DFT results

Measurements on WS2 (single-layer 2H, P63/mmc) find a hole mass of 0.45 m_e (monolayer, doped, 85 K, ARPES). According to DFT-LDA, WS2 [P-6m2] (at 1.5 GPa) has a directionally averaged hole effective mass (harmonic mean) of 0.857 m_e.